Task: estimate the DFT-PBEsol result for Al2 B1 P3 (No. 119) (remark: without LO-TO splitting).
Answer: highest Γ-point phonon frequency 640 cm-1

Task: estimate the DFT-PBEsol result for GaB2N2P (P3m1).
Answer: calculated minimum direct energy gap 1.168 eV

Task: estimate the DFT-r2SCAN result for B1 Hf1 Si1 Zr1 (No. 123).
Answer: c$_{13}$ 43.28 GPa, c$_{33}$ 325.7 GPa, c$_{44}$ 48.24 GPa, Poisson's ratio from the Hill-averaged bulk and shear moduli 0.270, v$_{L}$ (polycrystal) 5.595 km s⁻¹ and v$_{t}$ (polycrystal) 3.143 km s⁻¹

Task: estimate the PET-OMat-S+D3(BJ) (machine-learned potential) result for YGaN2 (P-4m2).
Answer: K$_{0}$ 131 GPa

Q: What does DFT-PBEsol give for cristobalite-type boron arsenate (No. 82)?
A: The volume is 11.5 Å³/atom.
In the lab, it shows a volume of 11.26 Å³/atom (diffraction).

Task: estimate the PET-OMAD-S (machine-learned potential) result for Sc2InN3 (I4/mmm).
Answer: volume 11.6 Å³/atom

Q: What does DFT-PBEsol give for the sodium lithium cobalt oxide Na$_{2}$LiCo$_{3}$O$_{6}$ (No. 12)?
A: The ΔE$_{f}$ is -1.44 eV per atom.

Task: estimate the DFT (LDA) result for W3Ru (Pm-3m) (on the lattice of W3Ni).
Answer: calculated bandgap energy 0.00 eV